When Mn2FeSi (P4/nmm) is calculated with r2SCAN, the magnetization M is 0.35 μB per atom.
When Na$_2$SbO$_3$ (No. 12) is calculated with r2SCAN, the magnetization M is 0.00 μB per atom.
When Cs2GdYCl6 (Fm-3m) is calculated with r2SCAN, the magnetization M is 0.00 μB per atom.
When IrCu$_3$Ac$_4$O$_{12}$ (No. 12) is calculated with r2SCAN, the magnetization M is 0.00 μB per atom.
We ran PBEsol on Re$_4$Ag$_2$O$_{13}$ (No. 10) and found that its magnetization M is 0.00 μB per atom.
We ran r2SCAN on EuAu (Pnma) and found that its magnetization M is 3.62 μB per atom.
When RuMnAs (No. 189) is calculated with r2SCAN+rVV10, the magnetization M is 1.37 μB per atom. In the lab, RuMnAs (P-62m) shows a saturation moment per atom of 1.32 μB (powder, saturation magnetization).
We ran r2SCAN+U on V$_2$BaO$_5$F (No. 1) (remark: the magnetic order is undecided) and found that its magnetization M is 0.11 μB per atom.
We ran PBE on Pb$_3$NiLa$_5$ (No. 193) and found that its magnetization M is 0.00 μB per atom.
When NaO$_3$ (sodium ozonide) (No. 59) is calculated with r2SCAN+rVV10, the magnetization M is 0.00 μB per atom.
When AlMnAu$_2$ (No. 51) is calculated with r2SCAN, the magnetization M is 0.00 μB per atom. When AlMnAu2 (Fm-3m) is measured, the saturation moment per atom is 0.775 μB.
We ran r2SCAN on CoRu4Al5 (P4/mmm) and found that its magnetization M is 0.00 μB per atom.